Relaxed structures from a DFT study of Al on Mo's site in MoTe2 (P63/mmc)

They can include metastable forms and reference structures, such as a clean host or a free molecule. Learned potentials proposed many of the starting structures, and made any amorphous part.

A periodic cell (AlMo17Te36, charge -1, net moment 2 μB), relaxed in r2SCAN+rVV10:
54
Lattice="10.6266 0 0 5.3133 9.2029 0 0 0 14.1809" pbc="T T T"
Te 1.829 0.911 1.71
Te 5.312 1.001 1.682
Te 10.561 4.208 1.704
Te 8.886 7.183 1.681
Te 12.377 7.176 1.692
Te 3.529 4.083 1.797
Te 7.09 4.087 1.76
Te 5.315 7.153 1.753
Te 8.901 1.043 1.935
Mo 3.626 1.971 3.545
Mo 6.947 2.036 3.546
Al 11.337 2.465 3.542
Mo 5.343 5.127 3.545
Mo 12.371 5.217 3.543
Mo 8.802 5.254 3.545
Mo 7.166 8.057 3.545
Mo 14.108 8.059 3.547
Mo 10.63 8.192 3.545
Te 8.894 1.039 5.165
Te 3.527 4.083 5.292
Te 7.091 4.088 5.33
Te 5.316 7.152 5.339
Te 1.828 0.911 5.377
Te 5.31 1 5.409
Te 10.561 4.202 5.382
Te 8.886 7.181 5.408
Te 12.376 7.172 5.398
Te 3.54 2.046 8.838
Te 7.089 2.042 8.836
Te 10.625 2.046 8.838
Te 5.31 5.11 8.837
Te 8.851 5.111 8.842
Te 12.398 5.11 8.837
Te 7.079 8.177 8.842
Te 10.626 8.182 8.849
Te 14.17 8.186 8.833
Mo 1.775 1.025 10.634
Mo 5.317 1.033 10.636
Mo 8.859 1.026 10.634
Mo 3.542 4.092 10.635
Mo 7.085 4.089 10.635
Mo 10.63 4.096 10.635
Mo 5.311 7.16 10.634
Mo 8.853 7.159 10.634
Mo 12.408 7.159 10.633
Te 3.539 2.046 12.432
Te 7.091 2.041 12.436
Te 10.626 2.044 12.431
Te 5.31 5.109 12.432
Te 8.85 5.111 12.427
Te 12.399 5.111 12.431
Te 7.08 8.178 12.426
Te 10.628 8.179 12.42
Te 14.169 8.185 12.433

A periodic cell (AlMo17Te36, charge -3), relaxed in HSE06:
54
Lattice="10.6266 0 0 5.3133 9.2029 0 0 0 14.1809" pbc="T T T"
Te 5.318 0.983 1.679
Te 8.883 7.182 1.712
Te 12.365 7.193 1.684
Te 1.795 0.962 1.809
Te 8.806 0.99 1.827
Te 7.081 4.085 1.812
Te 10.591 4.153 1.805
Te 5.304 7.149 1.808
Te 3.476 4.054 1.851
Mo 6.915 1.985 3.549
Mo 3.683 1.911 3.552
Al 10.645 2.067 3.552
Mo 5.295 5.102 3.551
Mo 8.827 5.261 3.551
Mo 12.349 5.305 3.551
Mo 7.183 8.077 3.552
Mo 14.044 8.06 3.553
Mo 10.639 8.195 3.551
Te 1.798 0.962 5.296
Te 8.807 0.99 5.274
Te 3.475 4.055 5.252
Te 7.082 4.084 5.287
Te 10.591 4.15 5.298
Te 5.305 7.148 5.298
Te 5.321 0.983 5.423
Te 8.884 7.181 5.391
Te 12.364 7.191 5.419
Te 3.539 2.045 8.857
Te 7.089 2.044 8.858
Te 10.626 2.046 8.868
Te 5.311 5.111 8.865
Te 8.855 5.111 8.858
Te 12.395 5.11 8.857
Te 7.081 8.179 8.856
Te 10.626 8.182 8.875
Te 14.171 8.185 8.856
Mo 1.782 1.019 10.638
Mo 5.317 1.039 10.64
Mo 8.852 1.021 10.639
Mo 3.537 4.088 10.639
Mo 7.092 4.089 10.639
Mo 10.628 4.104 10.642
Mo 5.315 7.166 10.64
Mo 8.848 7.155 10.64
Mo 12.412 7.155 10.639
Te 3.537 2.044 12.422
Te 7.09 2.044 12.423
Te 10.627 2.044 12.411
Te 5.311 5.11 12.414
Te 8.853 5.111 12.422
Te 12.397 5.11 12.421
Te 7.082 8.181 12.421
Te 10.627 8.179 12.404
Te 14.171 8.184 12.421

A periodic cell (AlMo17Te36, charge -3), relaxed in DD-RSH-CAM:
54
Lattice="10.6266 0 0 5.3133 9.2029 0 0 0 14.1809" pbc="T T T"
Te 5.318 0.982 1.671
Te 8.885 7.184 1.703
Te 12.365 7.194 1.676
Te 1.795 0.96 1.8
Te 8.806 0.99 1.82
Te 3.474 4.053 1.849
Te 7.082 4.085 1.809
Te 10.59 4.155 1.797
Te 5.303 7.149 1.805
Mo 6.915 1.98 3.549
Mo 3.683 1.907 3.551
Al 10.648 2.07 3.552
Mo 5.295 5.102 3.551
Mo 8.829 5.267 3.551
Mo 12.346 5.308 3.552
Mo 7.189 8.076 3.552
Mo 14.039 8.062 3.554
Mo 10.64 8.196 3.551
Te 1.798 0.959 5.303
Te 8.808 0.99 5.281
Te 3.474 4.054 5.254
Te 7.082 4.083 5.29
Te 10.589 4.153 5.306
Te 5.304 7.148 5.302
Te 5.322 0.982 5.431
Te 8.886 7.183 5.4
Te 12.363 7.192 5.427
Te 3.538 2.045 8.853
Te 7.089 2.044 8.854
Te 10.626 2.046 8.865
Te 5.31 5.111 8.862
Te 8.855 5.111 8.854
Te 12.395 5.109 8.853
Te 7.081 8.179 8.852
Te 10.625 8.181 8.873
Te 14.171 8.185 8.852
Mo 1.783 1.018 10.638
Mo 5.316 1.04 10.64
Mo 8.851 1.021 10.64
Mo 3.536 4.088 10.639
Mo 7.092 4.089 10.639
Mo 10.628 4.106 10.642
Mo 5.315 7.167 10.64
Mo 8.847 7.155 10.64
Mo 12.413 7.155 10.639
Te 3.537 2.043 12.427
Te 7.09 2.043 12.428
Te 10.627 2.044 12.414
Te 5.311 5.11 12.417
Te 8.852 5.111 12.427
Te 12.397 5.11 12.426
Te 7.082 8.181 12.426
Te 10.627 8.179 12.407
Te 14.171 8.184 12.426
